Calculated properties

[PBEsol] In4GaAs3Sb2 [R3m, #160]: modulus of rigidity (Hill average) = 23.14 GPa, VRH-averaged elastic modulus E = 60.16 GPa, elastic constant C11 = 82.32 GPa, elastic constant C12 = 35.60 GPa, elastic constant C13 = 29.81 GPa, elastic constant C33 = 96.54 GPa
[HISS] Pd5Cu5B2 [F-43m]: electronic DOS in a window of about ±0.4 eV centered on the Fermi energy = 0.208 states/eV per atom
[HSE06] TiMnAl2 [P4/mmm, #123], V_Ti^{0}, 32-atom cell, from the pure elements (remark: doubtful: it includes the strain energy of another functional's geometry): formation energy E_f = 1.76 eV
[HSE12s] Sr2ScPd7P3 [I-4m2], K substituting for Sr, 1 in 4: electronic DOS in a window of about ±0.4 eV centered on the Fermi energy = 0.349 states/eV per atom
[vdW-DF3-opt1] (010) Ba2PtAs2 surface [C2/m, #12], 6.4 Å film: work function = 3.22 eV
[LDA] Ta4CoP [I422, #97], C_P, 1 in 4: electronic DOS in a window of about ±0.4 eV centered on the Fermi energy = 0.740 states/eV per atom
[r2SCAN] cubic BaFeO3 [Pm-3m, #221], Cl_O, 1 in 24 (remark: doubtful): substitution energy = 0.73 eV
[r2SCAN] Ba2IrPt3Ge4 [P-4m2, #115], Ba_i^{0}, 30-atom cell, from the pure elements: formation energy E_f = 3.48 eV
[r2SCAN] Ti2IrCo2PtAl2 [P-4m2], neutral Ir vacancy, 32-atom cell, from the pure elements (remark: doubtful): formation energy E_f = 3.29 eV
[LDA] (11-20) CdHgSSe surface [P3m1, #156], 8.5 Å film: E_vac − E_CBM = 4.63 eV
[r²SCAN+SOC] Mg3In2Ga [Cmmm, #65]: electronic DOS in a window of about ±0.4 eV centered on the Fermi energy = 0.344 states/eV per atom
[r²SCAN+rVV10] LaCo4Al [P-6m2, #187], Zn_Al, 1 in 6: substitution energy = 0.45 eV
[r²SCAN+D3(BJ)] ordered MoS1.5Se0.5 [Pmc21, #26], 2D sheet, 2 layers: cleaving energy = 0.48 J m-2
[r2SCAN] Nb2CoSi2 [C2/m, #12], Al_Co, 1 in 6: electronic DOS in a window of about ±0.4 eV centered on the Fermi energy = 0.476 states/eV per atom
[HSE06] (100) SrMg2PtIn surface [I4mm, #107], 13.1 Å film: electronic DOS in a window of about ±0.2 eV centered on the Fermi energy = 0.447 states/eV per atom
[rev-vdW-DF2] ZrSe3 [P21/m]: volume = 23.9 Å3/atom [experiment: volume = 23.74 Å³/atom (diffraction)]
[rev-vdW-DF2] W2MoSe3STe2 [Cm, #8]: volume = 21.7 Å3/atom
[r2SCAN] (110) β-nickel diphosphate surface, 5.0 Å film (remark: not the ground state): VBM depth below vacuum = 7.08 eV
[r2SCAN] cubic double perovskite strontium aluminum tantalate, Pt_Al, 1 in 4: unit-cell edge length a = 7.865 Å, doped-site bond distance d_avg, averaged over the 6 nearest neighbours = 2.045 Å, ΔV/V (per-atom volumes) = 2.752 %
[vdW-DF2] 2H-ScCuO2 [P63/mmc, #194], Si_O, 1 in 16: calculated maximum gap around the Fermi energy = 1.055 eV, calculated energy separation between the highest filled and lowest empty states = 0.024 eV [experiment: undoped ScCuO2 (phase not stated): band gap = 3.5 eV]
[HSE06] MnSb4Se7 [C2/m, #12], Cu_i^{0}, 36-atom cell, from the pure elements (remark: not the ground state; doubtful: it includes the strain energy of another functional's geometry): formation energy E_f = 0.60 eV
[PBEsol] (110) ScTiAg4 surface [P4/mmm, #123], 9.7 Å film: electronic DOS in a window of about ±0.2 eV centered on the Fermi energy = 0.691 states/eV per atom, spin polarisation in the vicinity of the Fermi level = 0.03 %, highest spin magnetic moment among all atomic sites = 1.032 Bohr magnetons
[BEEF-vdW] AgAlSSe [I212121, #24], Mg_Al, 1 in 8 (remark: doubtful): net magnetic moment of the simulation cell (spin only) = 0.493 Bohr magnetons, highest spin magnetic moment among all atomic sites = 0.068 Bohr magnetons
[r2SCAN] YRh2Bi2 [Pmmn, #59], V_Bi^{0} (10-fold site), 30-atom cell: electronic DOS in a window of about ±0.4 eV centered on the Fermi energy = 0.552 states/eV per atom
[optPBE-vdW] BaCu2Al3 [Cmcm]: electronic DOS in a window of about ±0.4 eV centered on the Fermi energy = 0.294 states/eV per atom
[HSE06] ZrNi2Ga, (110)-oriented slab, about 8 Å thick, with Ge for the outermost Ga: calculated bandgap = 0.00 eV
[LDA] K2HfNbO6 [Fm-3m, #225], Ba_K, 1 in 8: electronic DOS in a window of about ±0.4 eV centered on the Fermi energy = 0.407 states/eV per atom
[r2SCAN] Sc3Pt7Si4 [P-1, #2], Nb_Sc (16-fold site), 1 in 6: electronic DOS in a window of about ±0.4 eV centered on the Fermi energy = 0.458 states/eV per atom
[PBEsol+DMFT] shandite-type Rh3In2S2: largest screened d-shell local moment in the paramagnetic phase = 0.054 Bohr magnetons, largest instantaneous d-electron local moment = 1.192 Bohr magnetons, quasiparticle mass renormalization = 1.088
[PBEsol] LaCr2P2 [I4/mmm, #139], Co_Cr, 1 in 10: electronic DOS in a window of about ±0.4 eV centered on the Fermi energy = 0.914 states/eV per atom, spin polarisation in the vicinity of the Fermi level = 15.10 %, net magnetic moment of the simulation cell (spin only) = 7.384 Bohr magnetons, highest spin magnetic moment among all atomic sites = 1.078 Bohr magnetons
[r2SCAN] face-centered cubic palladium, vanadium substitutional, 1 in 27: electronic DOS in a window of about ±0.4 eV centered on the Fermi energy = 1.460 states/eV per atom
[vdW-DF3-opt2] barium pyrovanadate (Ba2V2O7) [C2/m, #12], (110) surface, 6.2 Å film: calculated smallest valence-to-conduction band gap at the same k-point = 3.374 eV [experiment: bulk Ba2V2O7 (P-1): band gap = 3.09 eV (powder, UV-visible absorption edge)]